{"compound": "tetragonal ordered CdTe0.5S0.5", "space_group": "#115", "method": "DFT (PBEsol)", "electron band mass [m_e]": 0.05}
{"compound": "orthorhombic Cu2MnSn", "space_group": "#40", "method": "DFT (PBEsol)", "remark": "not the ground state", "cell parameter a [Å]": 4.264, "unit cell dimension b [Å]": 9.453, "lattice constant c [Å]": 5.538, "density [g cm⁻³]": 8.948, "average nearest-neighbor distance [Å]": 2.595, "shortest interatomic contact [Å]": 2.554}
{"compound": "(100)-oriented monoclinic ordered PdGe0.5Si0.5 surface", "space_group": "#4", "system": "film thickness 14.8 Å", "method": "DFT (PBE)", "remark": "doubtful: it includes the strain energy of another functional's geometry", "γ_surf [J m-2]": 0.63}
{"compound": "copper (Cu)", "method": "DFT (PBE)", "mean density of states in a window of roughly ±0.4 eV centred on E_F [states/eV per atom]": 0.295}
{"compound": "orthorhombic RhCo", "space_group": "#38", "system": "biaxially strained by -1.2% in the (10-10) plane", "method": "DFT (PBEsol)", "mean density of states in a window of roughly ±0.4 eV centred on E_F [states/eV per atom]": 1.234, "spin polarisation of the electronic states near the Fermi level [%]": -3.42, "largest single-site spin moment (m_max) [μB]": 1.852}
{"compound": "In6Ga6S6TeSe5", "space_group": "P31m", "method": "PET-OMat-S+D3(BJ) (machine-learned potential)", "formation energy from the elements [eV atom⁻¹]": -0.52}
{"compound": "K2WCl6", "space_group": "Fm-3m", "system": "(111) surface, 11.5 Å film", "method": "PET-OMat-S (machine-learned potential)", "γ_surf [J m-2]": 0.04}
{"compound": "(010)-oriented monoclinic ordered Ga0.75Al0.25P0.25As0.75 surface", "space_group": "#8", "system": "film thickness 9.9 Å", "method": "DFT (PBEsol)", "γ_surf [J m-2]": 0.76}
{"compound": "alpha-sodium molybdate", "method": "DFT (PBE)", "cell parameter a [Å]": 9.216, "density [g cm⁻³]": 3.495, "average nearest-neighbor distance [Å]": 1.969, "mean interatomic distance between molybdenum and its 4 nearest neighbouring atoms [Å]": 1.785, "expt.": "a = 9.108 Å (298 K), density 3.6 g/cm³ (cubic, H1_1 type)"}
{"compound": "orthorhombic LuGaB4", "space_group": "#65", "method": "r2SCAN meta-GGA", "density [g cm⁻³]": 7.866, "average nearest-neighbor distance [Å]": 1.963, "cell parameter a [Å]": 7.259, "unit cell dimension b [Å]": 9.240, "lattice constant c [Å]": 3.625, "mean interatomic distance between gallium and its 11 nearest neighbouring atoms [Å]": 2.399}
{"compound": "orthorhombic TaVP2", "space_group": "#44", "method": "PET-OMat-S (machine-learned potential)", "remark": "without LO-TO splitting", "highest-frequency Γ mode without LO–TO splitting [1/cm]": 383}
{"compound": "orthorhombic ordered Ga0.25In0.75Sb", "space_group": "#25", "method": "PET-OMat-S+D3(BJ) (machine-learned potential)", "atomic volume [Å³/atom]": 33.4}
{"compound": "monoclinic ordered Al0.5Ga1.5NP", "space_group": "#6", "method": "DFT (PBEsol)", "remark": "doubtful", "shear modulus (VRH average) [GPa]": 65.44, "VRH Young's modulus [GPa]": 166.0, "polycrystalline Poisson's ratio ν (Hill average)": 0.268, "H_V (empirical estimate) [GPa]": 9.882, "speed of sound (longitudinal, polycrystalline) [km/s]": 6.771, "polycrystalline shear wave velocity [km/s]": 3.811}
{"compound": "rhombohedral ordered Zn0.5Hg0.5Se0.5Te0.5", "space_group": "#160", "system": "neutral tellurium antisite on the selenium site, 28-atom supercell", "method": "DFT (PBE)", "average outward displacement of the defect's nearest neighbors [Å]": 0.132, "displacement d_max of the most displaced host atom [Å]": 0.136}
{"compound": "TaW", "system": "(100) film, about 10 Å thick, with Ti for the outermost Ta", "method": "DFT (PBEsol)", "calculated electronic band gap [eV]": 0.00}
{"compound": "cubic CoCu3", "space_group": "#221", "method": "MEAM (force field)", "shear modulus (VRH average) [GPa]": 64.29, "VRH Young's modulus [GPa]": 169.1, "highest Γ-point phonon frequency of the simulation cell [1/cm]": 223.0, "ΔE_mix vs. Fm-3m Cu and Fm-3m Co [meV/atom]": 128.9, "polycrystalline Poisson's ratio ν (Hill average)": 0.315, "speed of sound (longitudinal, polycrystalline) [km/s]": 5.204}
{"compound": "RbSO2F", "space_group": "P21/m", "system": "(001) surface, 13.6 Å film", "method": "PBE+D3(BJ)", "remark": "doubtful: it includes the strain energy of another functional's geometry", "γ_surf [J m-2]": 0.17}
{"compound": "monoclinic ordered Sn0.5Ge0.5Se0.25Te0.75", "space_group": "#8", "method": "LAK", "direction-averaged hole mass m_h (harmonic mean) [m_e]": 0.193}
{"compound": "tetragonal LiTiO2", "space_group": "#141", "method": "MACE-MPA-0 (machine-learned potential)", "atomic volume [Å³/atom]": 9.1}
{"compound": "(001)-oriented rocksalt nickel(II) oxide surface", "system": "film thickness 12.6 Å", "method": "DFT (PBE)", "remark": "not the ground state; doubtful: the run may have ended in a false, metastable or unconverged electronic or spin state", "net magnetic moment μ [μB/atom]": 0.65}
{"compound": "BiPd", "space_group": "P63/mmc", "system": "(11-20) surface, 13.0 Å film", "method": "PW91", "remark": "doubtful: it includes the strain energy of another functional's geometry", "γ_surf [J m-2]": 0.68}
{"compound": "Zr4VC5", "space_group": "R-3m", "system": "B substituting for C (site 2 of 3), 20% B", "method": "vdW-DF", "mean density of states in a window of roughly ±0.4 eV centred on E_F [states/eV per atom]": 0.341}
{"compound": "monoclinic BiSbTe3", "space_group": "#8", "system": "2D slab, 2-layer", "method": "DFT-LDA", "electron affinity χ [eV]": 4.42}
{"compound": "hexagonal boron phosphide (BP)", "space_group": "#194", "system": "2D slab, 3-layer", "method": "MS2", "electron affinity χ [eV]": 4.81}
{"compound": "hexagonal ordered Ta0.75Nb0.25C", "space_group": "#187", "system": "chlorine replacing carbon (next to 5 Ta), 1-in-16 replacement", "method": "DFT (PBEsol)", "remark": "doubtful: it includes the strain energy of another functional's geometry", "substitution energy E_sub [eV]": 2.91}
{"compound": "ilmenite-type LiTaO3", "space_group": "R-3", "system": "neutral Ta interstitial, 40-atom cell, from the pure elements", "method": "MACE-MPA-0 (machine-learned potential)", "E_f [eV]": 2.97}
{"compound": "ScSbSe2Te", "space_group": "R3m", "system": "sheet, 1 layer", "method": "PBE+D3(BJ)", "electron band mass [m_e]": 0.12}
{"compound": "orthorhombic Ni3RuGeSi", "space_group": "#31", "method": "MACE-MPA-0 (machine-learned potential)", "shear modulus (VRH average) [GPa]": 56.84, "VRH Young's modulus [GPa]": 155.3, "highest Γ-point phonon frequency of the simulation cell [1/cm]": 352.4, "ΔH_mix relative to Ni4GeSi (Pmn21) and Ru4GeSi (Pmn21) [meV/atom]": 2.406}
{"compound": "TiAl2", "space_group": "Cmmm", "method": "WC", "mean density of states in a window of roughly ±0.2 eV centred on E_F [states/eV per atom]": 0.430}
{"compound": "B20 CoGe", "space_group": "P213", "method": "DFT (PBE)", "calculated electronic band gap [eV]": 0.00, "expt.": "band gap 0 eV (metallic, no gap)"}
{"compound": "monoclinic In2Ga2P3Bi", "space_group": "#8", "system": "tin replacing indium (next to 4 P), doped with 12.5% tin", "method": "DFT (PBEsol)", "cell parameter a [Å]": 14.12, "unit cell dimension b [Å]": 3.990, "lattice constant c [Å]": 7.318, "mean dopant-site bond length (CN = 4) [Å]": 2.718, "volumetric strain based on volume per atom [%]": 0.223}
{"compound": "NiFe", "space_group": "R-3m", "system": "(11-20) surface, 7.5 Å film", "method": "DFT (PBE)", "γ_surf [J m-2]": 2.23}